| crystal | symmetry | system | observed | functional | theoretical bandgap [eV] |
|---|---|---|---|---|---|
| hexagonal diamond Sn | - | under biaxial strain of -1.5% in the (0001) plane, other dimensions fixed | unstrained Sn (α (gray tin), Fd-3m): band gap = 0.0 eV (zero-gap) | DFT-LDA | 0.00 |
| yttrium aluminum indium iodide (Y2AlInI8) | P-1 | - | - | rVV10 | 0.81 |
| Ba2Cu2Cd2S5 | C2/m | - | band gap = 2.21 eV (UV-vis diffuse reflectance) | r²SCAN | 1.49 |
| GaPOS3 | P1 | +1.2% [001] uniaxial strain | - | DFT-LDA | 2.84 |
| Hf2Ta3VC6 | P-3m1 | - | - | HISS+SOC | 0.00 |
| beryllium oxide (BeO) | P63/m | under 3 GPa | BeO (wurtzite, P63mc) at ambient pressure: band gap = 10.6 eV | HSE | 8.36 |
| CsSiS3 | P-1 | - | - | HSE | 3.34 |
| Pb5Se3Te2 | Immm | - | - | r²SCAN | 0.65 |
| Rb2PdCuF6 | Fm-3m | on the lattice of Rb2PdAgF6 | - | r2SCAN+rVV10 | 0.00 |
| Cs2GeCl5Br | I4mm | - | - | DFT-LDA | 1.65 |
| Ba2Sr2P2O | I4/mmm | - | - | SCAN | 0.94 |
| aluminum sulfide (Al2S3) | Pbcn | lattice parameters set to Ga2S3 values | unstrained Al2S3 (wurtzite): band gap = 4.1 eV (298 K) | GW (G₀W₀@r2SCAN) | 3.85 |
| CaPdGa2Ge | I4mm | - | - | SOGGA11 | 0.00 |
| zinc silicide (Zn2Si) | Immm | - | - | HISS | 0.00 |
| titanium molybdenum niobium carbide (Ti2MoNbC4) | P4mm | - | - | HISS | 0.00 |
| zinc-blende AlP | - | - | band gap = 2.42 eV (cubic) | r²SCAN | 1.92 |
| calcium cadmium zinc telluride (CaCd2Zn2Te5) | R3m | - | - | RS-DDH | 1.61 |
| elpasolite Cs2KCuF6 | - | - | - | WC | 1.04 |
| strontium titanium oxide (SrTiO3) | R-3 | -1.5% (10-10) biaxial strain | unstrained SrTiO3 (Pm-3m): band gap = 3.2 eV (bulk) | PBEsol+DMFT | 4.83 |
| yttrium carbide (Y3C2) | C2/m | - | - | HISS | 0.00 |
| scandium lutetium aluminum oxide (ScLu2AlO6) | C2/m | lattice parameters set to ScIn2AlO6 values | - | DD-r2SCANH | 6.56 |
| In7PAs6 | R3m | -1% [11-20] uniaxial strain | - | HISS | 0.90 |
| Li2CdPbO4 | I-42m | - | - | GGA-PBEsol | 0.67 |
| bismuth selenide (Bi2Se3) | P21/m | - | Bi2Se3 (tetradymite type, R-3m): band gap = 0.28 eV | PBEsol+D3 | 0.86 |